* HfTi3N4 (Cmmm): SevenNet-0 (machine-learned potential) atomic volume 10 Å3/atom
* TiSiO4 (Cmmm, no. 65), uniaxially strained by +4.5% along [001], zero transverse strain: DFT (PBEsol) average nearest-neighbor distance 1.853 Å, shortest bond length from O to its first coordination sphere 1.816 Å, longest O–neighbour distance in the first coordination sphere 1.992 Å
* barium strontium titanium oxide Ba2SrTi3O9 (P4mm, no. 99), +1.5% (100) biaxial strain: PET-MAD-S 1.6 (machine-learned potential) atomic volume 13 Å3/atom
* niobium sulfide NbS2 (P-3m1, no. 164): rev-vdW-DF2 atomic volume 19 Å3/atom
* PdNiGe2 (Pmn21), +0.75% biaxial strain in the (001) plane: r2SCAN meta-GGA atomic volume 15 Å3/atom
* ordered AlP0.5Sb0.5 (P3m1, no. 156): PBEsol+D3 conduction-band effective mass 0.16 m_e
* sodium nickel oxide Na2NiO2 (Immm, no. 71): PET-MAD-S 1.6 (machine-learned potential) (remark: without LO-TO splitting) ω_max(Γ) 621 1/cm
* lanthanum ruthenium arsenide LaRu3As2 (P6/mmm, no. 191): DFT (PBEsol) a 5.655 Å, c-axis length 3.705 Å, calculated density 9.580 g/cm³, average nearest-neighbor distance 2.602 Å, shortest bond length from La to its first coordination sphere 3.265 Å, longest La–neighbour distance in the first coordination sphere 3.705 Å
* roquesite (CuInS2): MS2 (remark: doubtful: it includes the strain energy of another functional's geometry) formation enthalpy -0.5 eV atom⁻¹; vs experiment: formation enthalpy -221.7 kJ/mol
* hafnium rhodium germanide HfRhGe (P-62m, no. 189), +1.5% (10-10) biaxial strain: PET-OMat-S (machine-learned potential) atomic volume 17 Å3/atom
* calcium sodium zirconium sulfide CaNa2ZrS4 (Pc, no. 7): SevenNet-l3i5 (machine-learned potential) bulk modulus B0 50 GPa
* moissanite-6H (SiC), starting from the P63mc structure: HSE06@PBE calculated bandgap energy 2.9 eV; vs experiment: band gap 3.02 eV (6H, low temperature)
* LiCSe2 (P2_1/c, no. 14): DFT (PBEsol) calculated density 3.671 g/cm³, average nearest-neighbor distance 1.933 Å, a 4.291 Å, b-axis lattice constant 5.677 Å, c-axis length 13.82 Å, β (conventional cell) 108.0 degrees
* intermetallic Cd3Ag2 (P4/mmm, no. 123): DFT (PBEsol) calculated density 9.899 g/cm³, average nearest-neighbor distance 2.883 Å, a 3.441 Å, c-axis length 15.67 Å, mean first-shell distance at the Cd site 3.086 Å
* B2NP (P-6m2): DFT-LDA wavenumber of the lowest-lying optical phonon at the Brillouin zone centre (negative if imaginary) -223.2 1/cm
* Li2SrSnS4 (I-42m), at 2 GPa: r2SCAN meta-GGA hole eff. mass (directional harmonic avg.) 0.815 m_e